DFT results

Li2O in Fm-3m, #225, neutral O-site vacancy (VO), 24-atom cell
functional: HSE06@PBE
calculated widest DOS gap near the Fermi level EF: 3.046 eV
calculated HOMO-LUMO gap: 2.818 eV
observed: undoped Li2O (Fm-3m): band gap 8.0 eV

Si2GeO6 in C2, #5
functional: DFT-LDA
calculated widest DOS gap near the Fermi level EF: 4.450 eV
calculated HOMO-LUMO gap: 4.450 eV

ordered Ge0.75Si0.25O2 in Cmmm, #65
functional: HSE06 hybrid DFT
calculated widest DOS gap near the Fermi level EF: 3.766 eV
calculated HOMO-LUMO gap: 3.766 eV

ordered Sc0.5Al0.5N in P4/mmm, #123, neutral N-site vacancy (VN) (next to 4 Al and 2 Sc), 32-atom cell
functional: DFT-LDA
calculated widest DOS gap near the Fermi level EF: 0.265 eV
calculated HOMO-LUMO gap: 0.000 eV

MgZnO2 in R3m, neutral O interstitial, 28-atom cell
functional: HSE06@PBE
calculated widest DOS gap near the Fermi level EF: 3.673 eV
calculated HOMO-LUMO gap: 3.673 eV
observed: Mg0.5Zn0.5O (alloy): band gap 4.5 eV (film)

KAuS in Cmcm, #63, substitutional P on the S site (PS), 1 in 8
functional: r2SCAN meta-GGA
calculated widest DOS gap near the Fermi level EF: 1.442 eV
calculated HOMO-LUMO gap: 0.686 eV

MgCdZn4O6 in Cm, #8
functional: HSEsol
calculated widest DOS gap near the Fermi level EF: 2.272 eV
calculated HOMO-LUMO gap: 2.272 eV

ordered Hf0.5Zr0.5O2 in P-4m2, #115, neutral Zr-site vacancy (VZr), 24-atom cell
functional: DFT-LDA
calculated widest DOS gap near the Fermi level EF: 3.140 eV
calculated HOMO-LUMO gap: 0.034 eV

SiC in Cmc21, under +2% of biaxial strain in the (11-20) plane
functional: PBE+D3
calculated widest DOS gap near the Fermi level EF: 1.978 eV
calculated HOMO-LUMO gap: 1.978 eV
observed: unstrained SiC (hexagonal, P63mc): band gap 2.86 eV (single crystal, 300 K, indirect, optical absorption)

zinc-blende AlAs in F-43m, neutral Al interstitial, 32-atom cell
functional: DFT-LDA
calculated widest DOS gap near the Fermi level EF: 0.402 eV
calculated HOMO-LUMO gap: 0.000 eV
observed: undoped AlAs (F-43m): band gap 2.16 eV (approximate)

MgZn3O4 in Pm
functional: r2SCAN+rVV10
calculated widest DOS gap near the Fermi level EF: 1.565 eV
calculated HOMO-LUMO gap: 1.565 eV
observed: MgZn3O4 (alloy, P63mc): band gap 3.83 eV (film, optical absorption)

In2GaAlN4 in Pm, #6
functional: DFT (PBE)
calculated widest DOS gap near the Fermi level EF: 0.809 eV
calculated HOMO-LUMO gap: 0.809 eV

ordered Ge1.5Si1.5N4 in Cc, #9
functional: HSE06@PBE
calculated widest DOS gap near the Fermi level EF: 4.723 eV
calculated HOMO-LUMO gap: 4.723 eV

CrOCl, isolated sheet
functional: DFT (PBEsol)
calculated widest DOS gap near the Fermi level EF: 0.644 eV
calculated HOMO-LUMO gap: 0.644 eV

CsRbKCrF6 in F-43m
functional: HSE06 hybrid DFT
calculated widest DOS gap near the Fermi level EF: 5.985 eV
calculated HOMO-LUMO gap: 5.985 eV
maximum site-projected spin moment: 2.857 Bohr magnetons

ordered In0.375Ga0.625N in P3m1, #156
functional: PBE0@PBE
calculated widest DOS gap near the Fermi level EF: 1.912 eV
calculated HOMO-LUMO gap: 1.912 eV

elpasolite Cs2NaLaCl6 in Fm-3m, Sr substituting for Na, 1 in 4
functional: PBEsol+D3(BJ)
remark: doubtful: the moment doesn't fit the electron count, so bands are partly filled on this k-mesh
calculated widest DOS gap near the Fermi level EF: 4.961 eV
calculated HOMO-LUMO gap: 0.000 eV

Sr2TiGeO6 in Fm-3m, #225, substitutional P on the O site (PO), 1 in 24
functional: HSE03
calculated widest DOS gap near the Fermi level EF: 2.026 eV
calculated HOMO-LUMO gap: 0.000 eV
total spin magnetic moment of the cell: 1 Bohr magnetons
maximum site-projected spin moment: 0.290 Bohr magnetons

Sc2In2GaN5 in Cm, #8, neutral N interstitial (N_{i}), 30-atom cell
functional: DFT (PBE)
remark: doubtful
calculated widest DOS gap near the Fermi level EF: 0.664 eV

TiO2 in Imma, #74, under +3% of biaxial strain in the (100) plane
functional: PBE0
calculated widest DOS gap near the Fermi level EF: 4.491 eV
calculated HOMO-LUMO gap: 4.491 eV
observed: unstrained TiO2 (anatase, I41/amd): band gap 3.26 eV

rhombohedral LaCrO3, substitutional Fe on the Cr site (FeCr), 1 in 6
functional: DFT (PBE)
calculated widest DOS gap near the Fermi level EF: 0.611 eV
calculated HOMO-LUMO gap: 0.611 eV
observed: undoped LaCrO3 (orthorhombic, Pnma): optical gap 3.4 eV (optical measurement)

greenockite (CdS)
functional: DFT (PBE)
calculated widest DOS gap near the Fermi level EF: 1.112 eV
calculated HOMO-LUMO gap: 1.112 eV
observed: band gap 2.42 eV (hexagonal)

calcite CaCO3 in R-3c, neutral O vacancy, 30-atom cell
functional: HSE06@PBE
calculated widest DOS gap near the Fermi level EF: 4.865 eV
calculated HOMO-LUMO gap: 4.865 eV

Mg3H4O5 in P-3m1, neutral O vacancy (site 2 of 3), 48-atom cell
functional: PBE+D2
calculated widest DOS gap near the Fermi level EF: 4.511 eV
calculated HOMO-LUMO gap: 4.511 eV